| Formula | Symmetry | Case | Functional | Remark | Result | experiment |
|---|---|---|---|---|---|---|
| hexagonal intermetallic AgSn | P6<sub>3</sub>/mmc, No. 194 | - | r²SCAN | - | lowest optical phonon frequency at Γ (imaginary shown as negative) 71.38 1/cm | - |
| B11 AgZr | P4/nmm, No. 129 | (100) biaxial strain, ε = -1.5% | PET-OMAD-S (machine-learned potential) | - | lowest optical phonon frequency at Γ (imaginary shown as negative) 126.0 1/cm | - |
| α-quartz SiO2 | P3221 | +3% uniaxial strain along [1-100], other dimensions held | GGA-PBE | - | lowest optical phonon frequency at Γ (imaginary shown as negative) 99.54 1/cm | - |
| MnFePtCo5 | Pmmm | - | SevenNet-0 (machine-learned potential) | - | lowest optical phonon frequency at Γ (imaginary shown as negative) 66.63 1/cm | - |
| Zn5S2Se2Te | I-4m2 | +2% uniaxial strain along [001] | GGA-PBEsol | - | lowest optical phonon frequency at Γ (imaginary shown as negative) 40.44 1/cm | - |
| monoclinic tungsten molybdenum sulfide WMo<sub>3</sub>S<sub>8</sub> | Cm, No. 8 | - | PET-OMat-S+D3(BJ) (machine-learned potential) | - | lowest optical phonon frequency at Γ (imaginary shown as negative) 26.11 1/cm | - |
| BaPbSn2O6 | Amm2 | - | GGA-PBEsol | - | lowest optical phonon frequency at Γ (imaginary shown as negative) -36.88 1/cm; average electronic part of the relative permittivity 5.307; orientationally averaged refractive index in the long-wavelength limit 2.304 | - |
| orthorhombic WV<sub>7</sub>CN<sub>5</sub> | Amm2, No. 38 | - | SevenNet-l3i5 (machine-learned potential) | - | lowest optical phonon frequency at Γ (imaginary shown as negative) -102.1 1/cm | - |
| SrSnMoO6 | P312 | - | GGA-PBEsol | - | lowest optical phonon frequency at Γ (imaginary shown as negative) 57.34 1/cm; average electronic part of the relative permittivity 4.595; orientationally averaged refractive index in the long-wavelength limit 2.144; n<sub>e</sub> − n<sub>o</sub> -0.389 | - |
| rhombohedral zinc thallium aluminum oxide ZnTlAlO<sub>4</sub> | R3m, No. 160 | - | GGA-PBE | - | lowest optical phonon frequency at Γ (imaginary shown as negative) 78.54 1/cm | - |
| tetragonal lead titanate (PbTiO<sub>3</sub>) | P4mm, No. 99 | - | DFT-LDA | - | lowest optical phonon frequency at Γ (imaginary shown as negative) 73.37 1/cm; average electronic part of the relative permittivity 7.619; orientationally averaged refractive index in the long-wavelength limit 2.760 | electronic permittivity 7 (300 K), refractive index 2.668 (ceramic, at 633 nm, 300 K, ellipsometry) |
| tetragonal intermetallic Zr<sub>2</sub>Ag | I4/mmm, No. 139 | - | EAM (force field) | doubtful: it relaxed to a cell whose proportions differ from the given one's by over 8% | lowest optical phonon frequency at Γ (imaginary shown as negative) 143.0 1/cm | - |
| TiMoRu2 | P4/mmm | - | PET-OMAD-S (machine-learned potential) | - | lowest optical phonon frequency at Γ (imaginary shown as negative) 137.8 1/cm | - |
| monoclinic VTaGe<sub>2</sub>Si<sub>2</sub> | Cm, No. 8 | - | PET-OMAD-S (machine-learned potential) | - | lowest optical phonon frequency at Γ (imaginary shown as negative) 146.5 1/cm | - |
| tetragonal niobium phosphide (NbP) | I4<sub>1</sub>md, No. 109 | (001) biaxial strain, ε = -3% | revPBE | - | lowest optical phonon frequency at Γ (imaginary shown as negative) 179.9 1/cm | - |
| trigonal titanium hafnium sulfide TiHfS<sub>4</sub> | P3m1, No. 156 | - | PET-OMAD-S+D3(BJ) (machine-learned potential) | - | lowest optical phonon frequency at Γ (imaginary shown as negative) 32.59 1/cm | - |
| hexagonal mercury sulfide (HgS) | P6<sub>3</sub>mc, No. 186 | (0001) biaxial strain, ε = +2.25% | GGA-PBEsol | - | lowest optical phonon frequency at Γ (imaginary shown as negative) 21.47 1/cm | - |
| monoclinic Li<sub>4</sub>H<sub>3</sub>O<sub>3</sub>Cl | P2<sub>1</sub>/m, No. 11 | - | GGA-PBE | - | lowest optical phonon frequency at Γ (imaginary shown as negative) 95.28 1/cm; average electronic part of the relative permittivity 2.308; orientationally averaged refractive index in the long-wavelength limit 1.519 | - |
| HfCoB | P-62m | - | MACE-MPA-0 (machine-learned potential) | - | lowest optical phonon frequency at Γ (imaginary shown as negative) 109.4 1/cm | - |
| hexagonal gallium nitride | - | uniaxial [1-100] strain of +2%, laterally clamped | GGA-PBEsol | - | lowest optical phonon frequency at Γ (imaginary shown as negative) 138.2 1/cm | - |
| cubic Cs<sub>2</sub>GeI<sub>6</sub> | Fm-3m, No. 225 | - | SevenNet-0 (machine-learned potential) | - | lowest optical phonon frequency at Γ (imaginary shown as negative) 16.97 1/cm | - |
| tetragonal Si<sub>3</sub>Sn | P-4m2, No. 115 | under biaxial strain of +1.6% in the (001) plane, other dimensions fixed | GFN1-xTB (tight binding) | - | lowest optical phonon frequency at Γ (imaginary shown as negative) 82.81 1/cm | - |
| trigonal Al<sub>3</sub>P<sub>2</sub>As | P3m1, No. 156 | - | SevenNet-l3i5 (machine-learned potential) | - | lowest optical phonon frequency at Γ (imaginary shown as negative) 79.17 1/cm | - |
| tetragonal hafnium titanate (HfTiO<sub>4</sub>) | I-4m2, No. 119 | [001] axis strained uniaxially by +1% | GGA-PBEsol | - | lowest optical phonon frequency at Γ (imaginary shown as negative) -90.20 1/cm | - |